Q: What does N12 give for cubic Cs2LiYI6 (space group #225)?
A: The volume is 42.5 Å³ per atom.

Task: estimate the GFN1-xTB (tight binding) result for rhombohedral graphite (C) (space group R-3m) (-0.8% biaxial strain in the (0001) plane).
Answer: volume 8.4 Å³ per atom
In experiments on unstrained C (R-3m), the volume is 8.74 Å³/atom (diffraction).

Task: estimate the PET-OMat-S+D3(BJ) (machine-learned potential) result for Hg2Te2Se3S (space group Cm) (+1.5% biaxial strain in the (001) plane).
Answer: volume 26.7 Å³ per atom

Q: What does LDA give for K2Ca2PAs (space group P4mm)?
A: The volume is 29.9 Å³ per atom.

Task: estimate the MACE-MPA-0 (machine-learned potential) result for hexagonal Sc3ZnN (space group #176).
Answer: volume 17.6 Å³ per atom

Q: What does r2SCAN+D3(BJ) give for rhombohedral PdAu2Zn2 (space group #166) (under biaxial strain of -1.5% in the (0001) plane)?
A: The volume is 15.0 Å³ per atom.

Q: What does PET-MAD-S 1.6 (machine-learned potential) give for tetragonal FrNa2TaO4 (space group #121)?
A: The volume is 18.9 Å³ per atom.

Q: What does PET-MAD-S 1.6 (machine-learned potential) give for RbIn2ClBr2 (space group I4/mmm)?
A: The volume is 36.3 Å³ per atom.

Task: estimate the GGA-PBEsol result for triclinic ordered Ag2SnSe1.5S0.5Te (space group #1).
Answer: volume 28.0 Å³ per atom

Q: What does rMS-RPBEl give for orthorhombic HfGeO4 (space group #65)?
A: The volume is 11.2 Å³ per atom.
Experiment gives HfGeO4 (I41/a) a volume of 10.34 Å³/atom (diffraction).

Q: What does r²SCAN give for Ni5SiAs (space group P4/mmm) (+0.5% uniaxial strain along [001])?
A: The volume is 11.6 Å³ per atom.

Task: estimate the PET-MAD-S 1.6 (machine-learned potential) result for GaAlPSb (space group R3m).
Answer: volume 24.5 Å³ per atom

Q: What does vdW-DF3-opt1 give for tetragonal PtZnF4 (space group #82)?
A: The volume is 12.9 Å³ per atom.

Task: estimate the PET-MAD-S 1.6 (machine-learned potential) result for monoclinic ordered Ba0.5Ca0.5AgAs (space group #12).
Answer: volume 24.9 Å³ per atom

Task: estimate the GGA-PBEsol result for orthorhombic RuIr (space group #51).
Answer: volume 13.7 Å³ per atom

Q: What does CHGNet 0.3.0 (machine-learned potential) give for SrAg5 (space group P6/mmm)?
A: The volume is 22.4 Å³ per atom.
Measurements on it find a volume of 21.29 Å³/atom (diffraction).